- Au4GeP10 (space group R3m), neutral Au vacancy defect (VAu) (4-fold site), 30-atom supercell: GGA-PBEsol density of electronic states g(E) within roughly 0.4 eV on either side of the Fermi level 0.199 states/eV per atom
- SnGe3P4 (space group C2/m): r2SCAN+D3(BJ) formation enthalpy 0.0 eV/atom
- MgZn7SSe7 (space group Cm), Cu substituting for Zn (site 5 of 5), 14.3% Cu: r²SCAN theoretical largest gap near EF 1.789 eV, theoretical occupied-unoccupied gap 0.000 eV
- In2Ga2SSe3 (space group P3m1), neutral Ga vacancy defect (VGa) (site 2 of 4), 48-atom supercell: HISS (remark: doubtful) cell spin magnetic moment 0.500 Bohr magnetons, largest atomic spin magnetic moment 0.047 Bohr magnetons
- TiPtSi (space group P6_3mc), Zn incorporated on the Pt sublattice (ZnPt), 1 in every 12 substituted: optB88-vdW density of electronic states g(E) within roughly 0.4 eV on either side of the Fermi level 0.471 states/eV per atom
- Ag2Cr2O7 (space group P-1): GGA-PBEsol (remark: doubtful: a label or description may not fit the structure that was computed) theoretical largest gap near EF 1.109 eV, theoretical occupied-unoccupied gap 1.109 eV
- AuSn(001) slab (space group Pnma), 8.3 Å thin film: r²SCAN surface energy per unit area 0.5 J m-2
- Fe3Si (space group P4/mmm), neutral Si vacancy, 32-atom cell: r²SCAN density of electronic states g(E) within roughly 0.4 eV on either side of the Fermi level 0.721 states/eV per atom, spin polarization near EF -27.17 %, cell spin magnetic moment 53.19 Bohr magnetons, largest atomic spin magnetic moment 2.596 Bohr magnetons
- Heusler ScCu2Ga(110) slab, 6.5 Å thin film: r²SCAN density of electronic states g(E) within roughly 0.2 eV on either side of the Fermi level 0.490 states/eV per atom
- Co2AlGa3 (space group Pn-3m): GGA-PBEsol volume per atom 15 Å³ per atom
- Ca3Co2O6 (space group R-3c), Pt substituting for Co (site 1 of 2), 1 in 8: HSE (remark: doubtful) theoretical largest gap near EF 1.079 eV [observed: Ca3Co2O6 (R-3c): band gap = 1.35 eV (film, UV-visible absorption)]
- Ge4SeTe3 (space group Pm): rVV10 volume per atom 28 Å³ per atom
- LaCu2InO4 (space group P-3m1): MACE-MPA-0 (machine-learned potential) volume per atom 17 Å³ per atom
- AgZnVO4 (space group I-4): GGA-PBEsol C33 85.32 GPa, C44 18.78 GPa, ν_VRH 0.388, aggregate compressional wave velocity VP 4.302 km s⁻¹, polycrystalline transverse sound velocity 1.840 km s⁻¹, Debye temperature (elastic) 251.3 K
- Ga2S2Te (space group I4_1md), Pd incorporated on the Ga sublattice (PdGa), 1 in every 12 substituted: HSE (remark: doubtful: it includes the strain energy of another functional's geometry) substitution energy 2.8 eV
- InPd4Sb3 (space group Imm2): HSE theoretical band-gap energy 0.0 eV
- Cd2Zn2SeTe3 (space group C2), Sb substituting for Te (site 1 of 2), 1 in 12: HSE theoretical largest gap near EF 1.563 eV, theoretical occupied-unoccupied gap 0.000 eV
- Zn3GeSb4 (space group I-42m), neutral Zn interstitial, 32-atom cell, from the pure elements: GGA-PBEsol formation enthalpy -0.2 eV
- Zr3MoC2N2 (space group Cm): HSE theoretical band-gap energy 0.0 eV
- Y6MnSn2(10-10) slab (space group P-62m), 20.9 Å thin film: r²SCAN (remark: doubtful) surface energy per unit area 1.1 J m-2
- AgInSe2 (space group R3m): r²SCAN unit cell dimension a 4.336 angstrom, length of lattice vector c 20.88 angstrom, density 5.580 g cm⁻³, average nearest-neighbor distance 2.581 angstrom, separation of the closest pair of atoms 2.516 angstrom [observed: AgInSe2 (chalcopyrite, I-42d): density = 5.81 g/cm³ (X-ray)]
- BaIrSnGe(100) slab (space group P4/nmm), 8.4 Å thin film: DFT-LDA vacuum work function 2.7 eV
- Mg2NiBr6 (space group C2/m), Cl incorporated on the Br sublattice (ClBr) (next to 2 Mg and 1 Ni), 1 in every 18 substituted: PBEsol+DMFT highest long-lived on-site d-electron moment in the paramagnetic (PM) phase 1.884 Bohr magnetons, largest instantaneous d-electron local moment 1.916 Bohr magnetons
- Zr2TaMoC4(11-20) slab (space group R3m), 6.4 Å thin film: HSE (remark: doubtful: it includes the strain energy of another functional's geometry) surface energy per unit area 3.1 J m-2
- Mo5RuAgAl (space group Pmm2), Sn substituting for Al, 1 in 4: optPBE-vdW (remark: doubtful: it includes the strain energy of another functional's geometry) substitution energy 1.3 eV
- Ba3Sr(100) slab (space group C2/m), 15.3 Å thin film: SCAN+rVV10 density of electronic states g(E) within roughly 0.2 eV on either side of the Fermi level 1.598 states/eV per atom
- Pb4Sn3S4Se3 (space group Cm), neutral Sn vacancy defect (VSn) (site 3 of 3), 42-atom cell, μi = μi(pure element): GGA-PBEsol formation enthalpy 1.3 eV
- ScVO4 (space group C2/c), Ge substituting for V, 1 in 4: vdW-DF (remark: doubtful: it includes the strain energy of another functional's geometry) substitution energy 5.4 eV
- eulytite-type Bi4Ge3O12: HSE12s theoretical largest gap near EF 5.235 eV, theoretical occupied-unoccupied gap 5.235 eV [observed: band gap = 4.1 eV (eulytite, 298 K, approximate)]
- SrHN(001) slab (space group Cmcm), 13.6 Å thin film: HISS IP 3.5 eV
- Pt2Ni3 (space group R-3m), Au incorporated on the Pt sublattice (AuPt), with 7.14% gold: r²SCAN density of electronic states g(E) within roughly 0.4 eV on either side of the Fermi level 0.947 states/eV per atom, spin polarization near EF -64.20 %, cell spin magnetic moment 20.24 Bohr magnetons, largest atomic spin magnetic moment 0.953 Bohr magnetons
- Ca2Pt4CuGe3 (space group P-4m2), neutral Ca vacancy defect (VCa), 30-atom cell, μi = μi(pure element): MACE-MPA-0 (machine-learned potential) formation enthalpy 3.2 eV